{"formula": "PbZn2O3", "sg": "Immm", "xc": "DD-RSH-CAM+SOC", "calculated smallest direct gap [eV]": 3.025}
{"formula": "6H-Ba4Ta2O9", "sg": "P63/m, hexagonal", "case": "at 12 GPa", "xc": "GGA-PBEsol", "calculated smallest direct gap [eV]": 4.111}
{"formula": "rhombohedral CsBiS2", "sg": "R3m, rhombohedral", "xc": "HSE", "calculated smallest direct gap [eV]": 2.264, "orientationally averaged effective hole mass (harmonic average) [m_e]": 1.524, "G_Hill [GPa]": 20.75, "modulus of elasticity (Hill average) [GPa]": 52.88, "C11 [GPa]": 67.57, "C12 [GPa]": 24.68, "measured": "CsBiS2 (β, CsSbS2 type, P21/c): band gap = 1.43 eV"}
{"formula": "GaS", "sg": "R-3m", "case": "+2.4% uniaxial strain along [11-20]", "xc": "B3PW91", "calculated smallest direct gap [eV]": 2.699, "measured": "GaS (3-layer polytype, R-3m): band gap = 2.55 eV (film, room-temperature photoluminescence)"}
{"formula": "orthorhombic NOBr", "sg": "Pnma, orthorhombic", "xc": "evGW0@r2SCAN", "calculated smallest direct gap [eV]": 2.839}
{"formula": "triclinic C12H7NO3", "sg": "P-1, triclinic", "case": "at 2 GPa", "xc": "HSE06+D3", "calculated smallest direct gap [eV]": 2.856}
{"formula": "tetragonal Sr3AsClBr2", "sg": "P4/mmm, tetragonal", "case": "+1% biaxial strain in the (001) plane, other dimensions held", "xc": "GGA-PBEsol", "calculated smallest direct gap [eV]": 1.433}
{"formula": "tetragonal LaBi2O4Cl", "sg": "P4/mmm, tetragonal", "case": "+1% biaxial strain in the (001) plane, other dimensions held", "xc": "HISS", "calculated smallest direct gap [eV]": 3.163, "orientationally averaged effective hole mass (harmonic average) [m_e]": 0.937, "median energy of optical transitions [eV]": 7.975, "measured": "unstrained LaBi2O4Cl (P21/c): band gap = 2.79 eV (powder, optical absorption edge)"}